DFT results

compound, space group, functional, result, lab value
LaGe3, R-3m, r²SCAN, electronic density of states at the Fermi level N(EF) 0.43 per eV per atom, -
CaYPd₂, #123, r²SCAN, E_f -0.8 eV atom⁻¹, -
W₄Mo₃, #139, r²SCAN, stiffness matrix element C11 528 GPa; stiffness matrix element C12 186 GPa; stiffness matrix element C13 183 GPa; stiffness matrix element C33 530 GPa; stiffness matrix element C44 132 GPa; stiffness matrix element C66 131 GPa, -
Ni₃AuP₈, #148, r²SCAN, unscreened Drude ħω_p 3.02 eV; energy of the lowest-lying plasmon 21.04 eV; solar absorptivity of the opaque material 47 %; luminous transmittance of a 10 nm thick film 13 %; spectral width of the indefinite-permittivity range 0.00 eV; avg. Im ε_inter for λ from 800 to 2500 nm 11, -
Hf₃VS₈, #12, r2SCAN+rVV10, log-log slope of magnetic moment versus volume -0.09; K 29.0 GPa, -
C9H17NO6, P21, HSE, calculated energy gap 6.5 eV, -
Rb₂KInF₆, #14, r²SCAN, average electron effective mass 0.59 m_e, -
La₃MoO₆, #148, r2SCAN+U, "m* of holes parallel to the (001) plane 9.2 m_e; m*h,∥c 8.3 m_e", -
Y₁₀C₃Bi₄, #139, r2SCAN+rVV10, real relative permittivity (n² − k²) at 633 nm 2.1; imaginary relative permittivity (2nk) at 633 nm 6.3, -
RbHgGa2I8, P-3, r2SCAN+rVV10, valence-band separation Ev1 − Ev2 within the VBM spin channel 1.31 eV, -
ZnAu₂Br₄, #121, r2SCAN+rVV10, energy separation ΔE to the next valence band 0.00 eV, -
C12H8O10P2W2, P-1, r2SCAN+rVV10, stiffness matrix element C44 7.6 GPa; stiffness matrix element C55 7.0 GPa; stiffness matrix element C66 4.8 GPa; stiffness matrix element C14 -0.7 GPa; stiffness matrix element C15 -2.2 GPa; stiffness matrix element C16 -0.2 GPa, -
Ba₂CaPt₇B₂, #166, r²SCAN, "unscreened Drude ħω_p 2.86 eV; minimum principal-axis bare plasma energy ħω_p,min 2.08 eV; energy of the lowest-lying plasmon 23.21 eV; plasmonic figure of merit −ε′/ε″ at 633 nm 0.28; solar absorptivity of the opaque material 43 %; luminous transmittance of a 10 nm thick film 31 %", -
Sr₂NiRhO₅, #9, HSE, calculated energy gap 0.9 eV, -
La₅AgTi₂O₇S₅, #62, r²SCAN, average electron effective mass 3.80 m_e, -
Fe4B6O12S, Cm, r2SCAN+U, mn* at 16° to the bc-plane normal 33 m_e, -
Rb3KMg2Cl8, P-3m1, r2SCAN with spin–orbit coupling, spin-orbit-induced spin splitting in the valence band 0.00 meV; spin-splitting parameter α of the valence band 0.00 eV Å; spin splitting ΔCB 0.00 meV; conduction-band spin-splitting coefficient α 0.00 eV Å, -
SrPdCu, #74, r²SCAN, average volume per atom 19 Å³/atom, -
CsMn2O4, Pmmn, HSE, size of the largest magnetic moment inside any manganese atomic sphere 3.33 Bohr magnetons, -
La₂BiInO₇, #74, r²SCAN, average electron effective mass 0.46 m_e, -
LaTiO₂N, #74, r2SCAN with spin–orbit coupling, spin-orbit-induced spin splitting in the valence band 0.00 meV; spin-splitting parameter α of the valence band 0.00 eV Å; spin splitting ΔCB 0.00 meV; conduction-band spin-splitting coefficient α 0.00 eV Å, -
Rb₃Rh₂Br₉, #194, r2SCAN+rVV10, electron DOS effective mass 2.6 m_e; conduction-band effective DOS at 300 K 1.1e+20 cm^-3; energy separation to the next conduction band 0.00 eV; hole effective mass mp* 6.6 m_e; valence band DOS mass 9.9 m_e; 300 K effective density of valence-band states NV 7.9e+20 cm^-3, -
Na₂CuAsS₄, #82, r²SCAN, mn* parallel to the (001) plane 1.9 m_e; me* along c 2.1 m_e, -
Sc₆CrSb₂, #189, r²SCAN, avg. Im ε_inter for λ from 800 to 2500 nm 25, -
NiTi(PO₄)₂, #146, r2SCAN+U, avg. Bader charge (Ni) 1.47 e; avg. Bader charge (Ti) 2.48 e; avg. Bader charge (P) 3.90 e; avg. Bader charge (O) -1.47 e, -
FeTi3(PO4)6, R3, HSE, calculated direct band gap 0.79 eV, -
LiIrPbH₆, #216, r2SCAN shifted to the HSE06 gap, refractive index extrapolated to infinite wavelength 2.32; high-frequency dielectric constant ε∞ 5.39; refractive index at 589 nm 2.43; Abbe coefficient 16; optical absorption edge at 1 μm⁻¹ (direct transitions only) 2.86 eV; calculated absorption onset relative to the band gap 0.06 eV, -
DyFeO₃, #62, r2SCAN+U, average volume per atom 11 Å³/atom, "volume = 11.31 Å³/atom (293 K, diffraction)"
Cu₃Te₂, #99, r²SCAN, Cu-3d N(EF) per eV per Cu atom 0.17; Te-5s N(EF) per eV per Te atom 0.011; Te-5p N(EF) per eV per Te atom 0.59, -
Cs8Ta6O19, I4/m, r²SCAN, stiffness matrix element C16 2.2 GPa, -
LiN, #71, r²SCAN, stiffness matrix element C11 113 GPa; stiffness matrix element C12 10.1 GPa; stiffness matrix element C13 34.1 GPa; stiffness matrix element C22 237 GPa; stiffness matrix element C23 15.0 GPa; stiffness matrix element C33 177 GPa, -
ZrRuB₄, #55, r²SCAN, lightness in the CIE L*a*b* color space 77; color coordinate a* -4; CIELAB b* 6; CIELAB chroma C* 7, -